Computed values

Compound & Symmetry & Case & Functional & Remark & Result & lab value \\
\hline
Pd6C & C2/c & - & r2SCAN & - & magnetization M 0.00 μ_B/atom & - \\
ScSn6Te8 & R-3 & - & r2SCAN+rVV10 & - & computed E_gap 0.00 eV & - \\
Ca11Zn(O2)6F12 & P1 & - & r2SCAN & - & formation energy per atom -3.05 eV per atom & - \\
NiTiWO6 & P42nm & - & r2SCAN+U & - & volume 10.7 Å3/atom & - \\
rock-salt ScSe & - & no spin & r2SCAN & - & formation energy per atom -1.80 eV per atom & - \\
CsSrBr3 & Pnma & (001) surface & r2SCAN+rVV10 & - & γ_surf 0.31 J m-2 & - \\
Pd8Ga2Te & C2/m & (51-1) surface & r2SCAN & - & γ_surf 1.14 J m-2 & - \\
Mo2BC & Cmcm & compare: mixture & RPBE against the same mixture relaxed again & - & RPBE energy relative to the mixture of competing phases 49 meV atom⁻¹ & - \\
MgInGaTe4 & I-4 & (103) surface & r2SCAN+rVV10 & - & γ_surf 0.53 J m-2 & - \\
Sc15Mo8ReO48 & Fmm2 & - & r2SCAN & - & volume 11.7 Å3/atom & - \\
PbMg7Zn56O64 & Cm & - & HSE06 & - & computed E_gap 1.85 eV & - \\
stannite Ag2ZnGeS4 & - & - & r2SCAN+rVV10 & - & proportion of the equilibrium crystal habit covered by {001} faces 7.6 % & - \\
Ni7Ir3 & C2/m & (11-2) surface & RPBE & - & RPBE E_ads(H2O, molecular) -0.12 eV & - \\
cubic Ti2C & - & C self-interstitial & r2SCAN & - & C binding energy (one added atom) 2.07 eV; volume occupied by a single inserted C atom 1.2 Å^3; difference in total cell magnetic moment (with minus without one interstitial C atom) 0.00 μ_B & - \\
SrCr2O7 & P42/nmc & - & r2SCAN & - & volume 14.9 Å3/atom & volume 14.85 Å³/atom (diffraction) \\
Rh2ZrGa & I4/mmm & (114) surface & r2SCAN & - & γ_surf 2.01 J m-2 & - \\
Cr3Ni7 & C2/m & (20-1) surface & r2SCAN & - & electron work function 4.32 eV & - \\
Ca2WO5 & P21/c & - & HSE06 & - & computed E_g (direct) 4.37 eV; bandgap calculated with spin–orbit coupling (SOC) 4.31 eV; calculated density 5.55 g/cm³; signed distance to the hull of all other phases (positive above) 49 meV atom⁻¹ & - \\
C14 CeOs2 & P63/mmc & - & r2SCAN & - & volume 18.2 Å3/atom & - \\
CuSiAsTe & R3m & (11-23) surface & r2SCAN+rVV10 & perhaps lowered by a distortion & γ_surf 0.51 J m-2 & - \\
HfNb2C3 & Immm & - & r2SCAN & - & magnetization M 0.00 μ_B/atom & - \\
CsHgScTe3 & Cmcm & - & r2SCAN+rVV10 & - & calculated density 6.06 g/cm³; signed distance to the hull of all other phases (positive above) 4 meV atom⁻¹; cohesive energy per atom 3.26 eV per atom & - \\
hexagonal ZnTiO3 & - & - & optB86b-vdW & - & formation energy per atom -2.57 eV per atom & formation enthalpy -309.1 kcal/mol (298 K) \\
MoPd4 & R-3m & (0001) surface & r2SCAN+rVV10 & - & electron work function 5.44 eV & - \\
CaAu & Cmcm & (010) surface & r2SCAN & - & electron work function 2.62 eV & - \\
BaPdSn3 & I4mm & (112) surface & r2SCAN & - & adsorption energy of intact CO2 (r²SCAN) -0.44 eV & - \\
Ti2Ge3Si & C2221 & compare: mixture & LDA & - & LDA-calculated energy gap 0.00 eV & - \\
NaLi6Au5 & Immm & - & r2SCAN & - & computed E_gap 0.00 eV & - \\
beta-Si3N4 & - & face: (1 0 0) & a search for surface states (r2SCAN) & - & computed energy range of the band gap covered by surface states 4.27 eV; computed extent of occupied surface states into the band gap 0.76 eV; computed extent of unoccupied surface states into the band gap 3.51 eV & - \\
CdBe2Se3 & Cmc21 & - & HSE06 & - & computed E_gap 3.41 eV & - \\
Pb4SnS5 & I4/mmm & - & a search for surface states (r2SCAN+rVV10) & may differ on a face or cut of like energy & computed surface electronic gap from a semilocal exchange-correlation functional 0.17 eV & - \\
Zn2Ni(BC4N4)3(CN)4 & P3m1 & - & r2SCAN+rVV10 & - & calculated density 1.78 g/cm³; signed distance to the hull of all other phases (positive above) 607 meV atom⁻¹; cohesive energy per atom 5.65 eV per atom & - \\